Calculated properties

GaB2Sb3 [Cc] / PBEsol / conduction-band effective mass: 0.28 m₀
In6AlAs4Sb3 [R3m], -2% equibiaxial strain in (0001) / PBEsol / volume per atom: 29.8 Å³/atom
TiWO5 [Pmc21] / PBEsol / conduction-band effective mass: 0.94 m₀
FeRu [Pm-3m], -1% equibiaxial strain in (001) / RPBE / near-Fermi-level density of states (DOS, window half-width ≈ 0.4 eV): 0.951 states/eV per atom / maximum local spin moment: 2.590 μB
Zn4S3Te [Cm] / PBE / conduction-band effective mass: 0.15 m₀
spinel ZnSc2O4 / LDA / conduction-band effective mass: 0.43 m₀
In4P3Cl3 [P-1] / PBE+D3(BJ) / volume per atom: 24.5 Å³/atom
Pt4SiGe3 [Pm], -1.2% biaxial strain in the (001) plane / PET-OMat-S (machine-learned potential) / volume per atom: 18.3 Å³/atom
Al4PAs2Sb [P3m1] / PET-MAD-S 1.6 (machine-learned potential) / heat of formation: -0.50 eV atom⁻¹
cubic potassium hexabromorhenate(IV) [Fm-3m], +2% equibiaxial strain in (111) / HSE06@PBE (remark: not the ground state) / maximum local spin moment: 2.212 μB
WMoS4 [P-6m2], +1% biaxial strain in the (0001) plane / HSE06 / calculated electronic band gap: 1.30 eV [experiment: unstrained WMoS4 (alloy, P63/mmc): band gap 1.4 eV (photoluminescence at ambient conditions)]
MnNiH4 [P4/mmm] / PBEsol (remark: doubtful: a reported test of magnetic order or of stability may not show what is said of it) / spin polarization ratio near the Fermi energy: -49.07 % / maximum local spin moment: 2.108 μB
NiNbPAs [Pnma] / PBE / calculated lowest unoccupied minus highest occupied band energy on the Brillouin-zone sampling grid (can exceed the band gap, 0 if smaller than 0.1 eV): 0.00 eV
WSSe, atomically thin sheet / r2SCAN+SOC / calculated electronic band gap: 1.54 eV
K4SnS4 [P-43m], +1.5% equibiaxial strain in (001) / r2SCAN+D3(BJ) / calculated min. direct gap: 2.251 eV
Al3As2Sb [Imm2], +2% uniaxial strain along [010] / MACE-MPA-0 (machine-learned potential) / volume per atom: 25.4 Å³/atom
Ga4P3As [Amm2], +0.75% [100] uniaxial strain / GFN1-xTB (tight binding) / volume per atom: 22.9 Å³/atom
TaFeSi [Pnma] / PBE / heat of formation: -0.62 eV atom⁻¹
ZrW2TiSi4 [Pmm2], -0.5% biaxial strain in the (100) plane / LDA / lattice parameter a: 2.989 Å / cell length b: 7.916 Å / c-axis length: 5.102 Å / ρ_calc: 8.517 g/cm^3 / average nearest-neighbor distance: 2.566 Å / shortest Zr–X distance (X in the first shell): 2.709 Å
Rb2ScAgBr6 [Fm-3m] / optB88-vdW / directionally averaged hole effective mass (harmonic mean): 0.682 m₀
In4AlN4As [Imm2] / PET-OMat-S (machine-learned potential) / incompressibility: 105 GPa
GaAl3P2Sb2 [P-4m2], +3% equibiaxial strain in (001) / SevenNet-l3i5 (machine-learned potential) / volume per atom: 25.5 Å³/atom
manganese dioxide [Pa-3], FM state / PBEsol / lattice parameter a: 4.671 Å / ρ_calc: 5.666 g/cm^3 / average nearest-neighbor distance: 1.909 Å [experiment: MnO2 (β, P42/mnm): density 5.03 g/cm³]
Li2HgSiTe4 [I-42m] / r2SCAN (remark: doubtful) / directionally averaged hole effective mass (harmonic mean): 1.014 m₀
chromium trichloride, atomically thin sheet / r2SCAN / calculated electronic band gap: 2.52 eV
Pb3Be3S2Se4 [P4mm] / PET-OMat-S (machine-learned potential) / volume per atom: 23.8 Å³/atom
α-Sn [Fd-3m], at 1.5 GPa / optB88-vdW / volume per atom: 35.8 Å³/atom [experiment: Sn (Fd-3m) at ambient pressure: volume 34.19 Å³/atom (diffraction)]
Pt2NiCu3 [P-3m1], +2% equibiaxial strain in (0001) / r2SCAN / net magnetic moment μ: 0.22 μB per atom
NiAs-type PtSb / PBE / Debye temperature from elastic constants: 195.5 K
Hf4ZrTa5Si6 [P3], +1.2% equibiaxial strain in (0001) / PBEsol / calculated electronic band gap: 0.00 eV
ScN [Fm-3m] / r2SCAN / volume per atom: 11.5 Å³/atom [experiment: volume 11.46 Å³/atom (diffraction)]
tellurium [C2/m] / PBE (remark: doubtful: it relaxed to a cell whose proportions differ from the given one's by over 8%) / volume per atom: 32.9 Å³/atom [experiment: Te (P3121): volume 34.00 Å³/atom (diffraction)]